Computed values

- AlSiYb (space group #109): DFT-r2SCAN phonon-limited resistivity at 300 K along the best direction in r2SCAN 23.84 μΩ cm, ratio of the highest to the lowest resistivity by direction in r2SCAN 1.13, phonon-limited resistivity at 77 K by Ziman's formula 4.34 μΩ cm, rise of the phonon-limited resistivity with temperature at 300 K in r2SCAN 0.364 % per K, Drude lifetime of the electrons at 300 K in r2SCAN 17.9 fs, plasma energy in r2SCAN 3.26 eV
- AuH3K2 (space group #15): DFT-HSE06 calculated band gap 1.81 eV
- CdMoPdTi2 (space group #107): DFT-r2SCAN density 8.26 g/cm³, energy above competing phases 2 meV/atom, cohesive energy 4.38 eV/atom, states at Fermi level 0.57 per eV per atom
- ordered Ga0.5Al0.5N (space group #156): DFT-HSE06 net magnetic moment 0.00 μB per atom
- CRu3Zr (space group #221): DFT-r2SCAN density 9.99 g/cm³, energy above competing phases 30 meV/atom, cohesive energy 6.81 eV/atom, states at Fermi level 0.27 per eV per atom
- KCu3Se2 (space group C2/m): DD-r2SCANH with spin-orbit coupling calculated band gap 1.11 eV
- Be2RaS3 (space group #63): DFT-r2SCAN density 4.48 g/cm³, energy above competing phases -20 meV/atom, cohesive energy 4.58 eV/atom
- vacancy-ordered double perovskite Cs2I6Zr: DFT-HSE06 calculated least direct gap 2.63 eV
- CaRuBH (space group P4/nmm): DFT-r2SCAN formation energy -0.51 eV per atom
- Ba2FO3Tl (space group #107): r2SCAN+rVV10 net magnetic moment 0.00 μB per atom
- O5V2 (space group #1): DFT-r2SCAN calculated band gap 1.94 eV [measured: O5V2 (orthorhombic layered (Pmmn)): optical gap = 2.3 eV (single crystal, 300 K, transmission EELS)]
- AsAuSi (space group #29): DFT-r2SCAN volume 21.2 Å³ per atom
- Li2AlCl5 (space group P21): r2SCAN+rVV10 hydrostatic piezoelectric coefficient 4.3 pC/N, least principal strain coefficient in a field along the polar axis -9.4 pC/N, largest piezoelectric shear coefficient 21.9 pC/N, largest coupling of a shear thickness vibration 7.7 %
- K2SiTe4 (space group #2): r2SCAN+rVV10 energy above competing phases 25 meV/atom
- InPt2Zr (space group #194): DFT-r2SCAN root-mean-square Fermi velocity 5.24 10⁵ m/s, ratio of the middle to the lowest plasma frequency 1.2
- As2InK2Li (space group #64), temperature: 300: Boltzmann equation in r2SCAN mean lattice thermal conductivity at 300 K by the Boltzmann equation in r2SCAN 1.75 W/(m K), lattice thermal conductivity in its worst direction at 300 K by the Boltzmann equation in r2SCAN 0.98 W/(m K), ratio of the best direction's lattice thermal conductivity to the worst's at 300 K by the Boltzmann equation in r2SCAN 2.20, mean width of the phonons, as a share of their frequency, in r2SCAN at 300 K 1.8 %, share of the lattice thermal conductivity that is tunnelling between modes in r2SCAN at 300 K 9 %
- double perovskite Ba2O6SbSc: DFT-r2SCAN electronic permittivity 4.20
- CoGa3 (space group #136): DFT-r2SCAN net magnetic moment 0.00 μB per atom
- Bi2FeHf6 (space group #189): DFT-r2SCAN formation energy -0.20 eV per atom
- 1T-CNb2S2: DFT-r2SCAN spin polarisation of the current, negative for the minority spin 0.0 %, lowest plasma frequency of any direction 1.13 eV, highest plasma frequency of any direction 4.70 eV, resistivity times mean free path 20.1 10⁻¹⁶ Ω m², resistivity times mean free path, along the best axis 13.9 10⁻¹⁶ Ω m², resistivity times mean free path, along the worst axis 184.3 10⁻¹⁶ Ω m²
- O2S4Ti3 (space group #12): DFT-r2SCAN calculated band gap 0.57 eV
- FO2V (space group #4): r2SCAN+rVV10 formation energy -2.66 eV per atom
- Au2Ca (space group #191): r2SCAN+rVV10 volume 22.0 Å³ per atom [measured: Au2Ca (Imma): volume = 21.88 Å³/atom (diffraction)]
- LuRh2Sc (space group #225): DFT-PBEsol phonon-limited resistivity at 300 K along the best direction, with spin-orbit coupling 4.01 μΩ cm, ratio of the highest to the lowest resistivity by direction, with spin-orbit coupling 1, phonon-limited resistivity at 77 K by Ziman's formula, with spin-orbit coupling 0.69 μΩ cm, rise of the phonon-limited resistivity with temperature at 300 K, with spin-orbit coupling 0.358 % per K, Drude lifetime of the electrons at 300 K, with spin-orbit coupling 57.9 fs, plasma energy in PBEsol, with spin-orbit coupling 4.59 eV
- KSScSe (space group #166): r2SCAN+rVV10 formation energy -1.97 eV per atom
- AgBa2F6 (space group #139): r2SCAN+rVV10 (remark: the magnetic order is undecided) net magnetic moment 0.11 μB per atom
- BSc2 (space group #166), wavelength: 633, thickness: 10: DFT-PBEsol yellowness b* 21, chroma C* 22, share of sunlight that a flat surface absorbs 40 %, transmittance of daylight through a film 10 nm thick 48 %, width of the hyperbolic range of photon energy 0.00 eV, contrast of the reflectance between polarisations at 633 nm 1 points
- AuPSi (space group #160): r2SCAN+rVV10 calculated Kane energy of the transition across the least direct gap 4.23 eV
- O4SnTi (space group #12): r2SCAN+rVV10 volume 12.5 Å³ per atom
- Cs3FH4Mg (space group #140): DFT-r2SCAN volume 23.4 Å³ per atom
- Ga5Li7Pd4 (space group #215): DFT-r2SCAN formation energy -0.55 eV per atom
- LiSrF3 (space group Pm-3m): r2SCAN, of the electrons alone, at long wavelengths refractive index 1.527, birefringence 0.000